Calculations on rock-salt ZrN (space group Fm-3m) with GGA-PBE yield a bulk modulus of 252 GPa. Measurements on it find a bulk modulus of 248 GPa.

Calculations on trigonal CdZnSSe (space group P3m1, #156) with GGA-PBE yield a frequency of the lowest Γ-point optical mode (negative values denote imaginary frequencies) of 46.83 cm^-1.

Calculations on hexagonal WMoS2Se2 (space group P-6m2, #187) (biaxial ε∥ = +1%, (0001) plane) with GLLB-SC yield a computed minimum direct band gap of 0.670 eV. In experiments on WMoS2Se2 (alloy, P63/mmc), the optical gap is 1.74 eV (nanostructure, UV-Vis absorbance).

Calculations on hexagonal-diamond germanium (space group P63/mmc, #194) with GFN1-xTB (tight binding) yield an elastic modulus C44 of 27.66 GPa, a ν_VRH of 0.305, an empirically estimated Vickers hardness of 4.758 GPa, a vL (polycrystal) of 4.761 km/s, a transverse wave speed cT in a polycrystalline solid of 2.522 km/s and a θD^el of 289.6 K. In experiments on Ge (Fd-3m), the longitudinal speed of sound is 5400 m/s (low frequency) and the Debye temperature is 360 K (approximate value). In experiments on Ge (cubic, Fd-3m), the Poisson's ratio is 0.278 and the transverse speed of sound is 3.207 km/s (0 K). In experiments on Ge (diamond, Fd-3m), the Knoop hardness is 780 kgf/mm² (300 K).

Calculations on orthorhombic FePd2Pt (space group Pmmm, #47) with GGA-PBEsol yield an a-axis lattice constant of 2.702 Å, a b lattice parameter of 3.826 Å, a lattice parameter c of 5.449 Å, a density of 13.67 g/cm3 and a mean distance to the closest neighbouring atom of 2.664 Å.

Calculations on tetragonal RuWO5 (space group I4mm, #107) with LAK yield a magnetic moment per atom of 0.25 μB per atom.

Calculations on hexagonal zinc telluride (space group P63mc, #186) with GGA-PBEsol yield a frequency of the lowest Γ-point optical mode (negative values denote imaginary frequencies) of 38.69 cm^-1.

Calculations on a 2D sheet of ZrSnSe4 with GGA-PBEsol yield a density of states within about 0.2 eV of the Fermi energy of 0.197 states/eV per atom.

With PBE+D3(BJ), we obtain for HfPtSe4 (space group P2/m) a cell volume per atom of 22.4 Å^3/atom.

Calculations on trigonal CuMnSe2 (space group P3m1, #156) with LDA (remark: doubtful: it includes the strain energy of another functional's geometry) yield a formation energy per atom of -0.02 eV per atom.

With r²SCAN, we obtain for TaMoC2 (space group R-3m) a density of states within about 0.2 eV of the Fermi energy of 0.431 states/eV per atom and a mean Fermi velocity ⟨vF⟩ of 5.876 10⁵ m/s.

Calculations on trigonal PbZnSeTe (space group P3m1, #156) with GGA-PBEsol yield a cell volume per atom of 31.5 Å^3/atom.